Q: What does PET-MAD-S 1.6 (machine-learned potential) give for the (010) Al2GaAs3 surface (space group Imm2, No. 44) (6.1 Å film)?
A: The surface formation energy is 0.91 J/m².

Task: estimate the PET-OMAD-S+D3(BJ) (machine-learned potential) result for BeBrCl (space group Ima2, No. 46).
Answer: mixing enthalpy with respect to Ibam BeBr2 and Ibam BeCl2 1.902 meV/atom

Task: estimate the PET-OMAD-S (machine-learned potential) result for the (11-20) surface of Pb4SnSeTe4 (space group R3m) (4.6 Å film).
Answer: surface formation energy 0.24 J/m²

Task: estimate the DFT-r2SCAN result for a thin film exposing the (0001) face of Fe (about 10 Å thick, with Co for the outermost Fe) (remark: doubtful).
Answer: E_vac − EF 5.14 eV

Task: estimate the DFT (LDA) result for the (11-20) NiAs-type NiTe surface (6.0 Å film).
Answer: E_vac − EF 4.79 eV

Task: estimate the DFT-PBE result for the (11-20) AgScS2 surface (space group R3m, No. 160) (7.4 Å film).
Answer: electron affinity 4.00 eV

Task: estimate the PBEsol+D3(BJ) result for the (11-20) ordered In0.5Ga0.5Sb surface (space group P3m1, No. 156) (9.1 Å film).
Answer: electron affinity 3.90 eV

Q: What does DFT-PBE give for ZnSiN2 (space group R3m, No. 160) (remark: doubtful)?
A: The static k value is 11.4.

Q: What does MACE-MPA-0 (machine-learned potential) give for a Br_Cl center in vacancy-ordered double perovskite TiCs2Cl6 (1 in 24)?
A: The substitution energy is 0.43 eV.

Task: estimate the DFT-PBEsol result for CoNi3Si4 (space group Pm).
Answer: formation energy from the elements -0.61 eV per atom

As measured, TiSi2 (Fddd) has a formation enthalpy of -170 kJ/mol (give or take 0.029, by high-temperature calorimetry).
Task: estimate the revPBE result for C49 TiSi2 (space group Cmcm, No. 63) (remark: doubtful: it includes the strain energy of another functional's geometry).
Answer: formation energy from the elements -0.51 eV per atom

Task: estimate the DFT-r2SCAN result for the (11-20) Cd4SSeTe2 surface (space group R3m, No. 160) (4.4 Å film).
Answer: surface formation energy 0.24 J/m²

Q: What does DFT (LDA) give for a neutral v_Zn center in L21 ZnNi2Ge (32-atom cell)?
A: The electronic DOS in a window of about ±0.4 eV centered on the Fermi energy is 0.547 states/eV per atom.

Task: estimate the PBE+D3 result for Sn2GeSe6 (space group C2/m, No. 12) (remark: doubtful: it includes the strain energy of another functional's geometry).
Answer: formation energy from the elements -0.24 eV per atom

Task: estimate the DFT-PBEsol result for the (11-20) NbSiC2 surface (space group P3m1, No. 156) (8.0 Å film).
Answer: electronic DOS in a window of about ±0.2 eV centered on the Fermi energy 0.328 states/eV per atom

Task: estimate the DFT-PBEsol result for a neutral Ni_i center in NiLaSi (space group I41md, No. 109) (30-atom cell, from the pure elements) (remark: doubtful: it includes the strain energy of another functional's geometry).
Answer: formation enthalpy 0.28 eV

Task: estimate the DFT-PBE result for a Sn_Bi center (site 3 of 3) in AlBi3O6 (space group R3, No. 146) (1 in 9).
Answer: net spin magnetisation per cell 0.998 μB and max. atomic spin moment ms 0.274 μB

Q: What does DFT (LDA) give for the (11-20) Al2InSb3 surface (space group P3m1, No. 156) (6.7 Å film) (remark: doubtful: it includes the strain energy of another functional's geometry)?
A: The surface formation energy is 0.67 J/m².

Q: What does PET-MAD-S 1.6+D3(BJ) (machine-learned potential) give for BiSbSe2Te (space group P2/m, No. 10)?
A: The arithmetic mean of the Voigt and Reuss shear moduli is 18.55 GPa, the isotropic Young's modulus in the Voigt–Reuss–Hill (VRH) scheme is 47.39 GPa and the Hill-averaged Poisson ratio is 0.277.

Task: estimate the LDA (VWN) result for Ag3V (space group Pm-3m, No. 221).
Answer: magnetic moment per atom 0.85 μ_B/atom

Q: What does PBE+D3(BJ) give for a nanosheet of HfSe2 (space group P63/mmc, No. 194) (1 layer)?
A: The energy of cleavage is 0.41 J/m².

Q: What does DFT-PBEsol give for a neutral v_Ge center (site 5 of 6) in SnSi5Ge6 (space group P3m1, No. 156) (36-atom cell) (remark: doubtful)?
A: The net spin magnetisation per cell is 0.115 μB and the max. atomic spin moment ms is 0.011 μB.

Q: What does vdW-DF give for a neutral v_Ni center in NiPdSi2 (space group Pmn21, No. 31) (32-atom cell)?
A: The electronic DOS in a window of about ±0.4 eV centered on the Fermi energy is 0.286 states/eV per atom.

Q: What does SevenNet-0 (machine-learned potential) give for Pb substituting for Sn in SnGe (space group P3m1) (1 in 18)?
A: The substitution energy is 0.38 eV.

Q: What does PET-OMat-S (machine-learned potential) give for SnGeSbGaTe5 (space group P3m1, No. 156) (remark: doubtful: it includes the strain energy of another functional's geometry)?
A: The mixing enthalpy with respect to P3m1 Ge2SbGaTe5 and P3m1 Sn2SbGaTe5 is 2.220 meV/atom.

Task: estimate the PET-OMat-S (machine-learned potential) result for an Al_Ge center in WGeSi (space group P4/mmm, No. 123) (1 in 8).
Answer: substitution energy -0.51 eV

Q: What does HSEsol give for a neutral v_O center in InScO3 (space group R3c, No. 161) (40-atom cell)?
A: The theoretical largest gap near EF is 2.872 eV and the theoretical energy separation between the highest filled and lowest empty states is 2.872 eV.

Experimentally, Mg0.5Zn0.5O (alloy, P63mc) has a band gap of 4.5 eV (film).
Task: estimate the r2SCANh result for ordered Mg0.5Zn0.5O (space group R-3m, No. 166).
Answer: theoretical largest gap near EF 4.270 eV and theoretical energy separation between the highest filled and lowest empty states 4.270 eV

Q: What does DFT-PBE give for the (110) surface of In (space group Fm-3m) (8.5 Å film) (remark: doubtful)?
A: The electronic DOS in a window of about ±0.2 eV centered on the Fermi energy is 0.445 states/eV per atom.

Task: estimate the DFT-PBEsol result for the (11-20) ZnLiSb surface (space group P63mc, No. 186) (6.5 Å film).
Answer: IP 4.44 eV

Task: estimate the PBE+U result for ZrCaO3 (space group Imma, No. 74).
Answer: me* 0.69 mₑ

Task: estimate the DFT-PBE result for the (110) zinc-blende Si0.5Ge0.5 surface (7.9 Å film, hydrogen-capped).
Answer: theoretical minimum vertical band gap 1.269 eV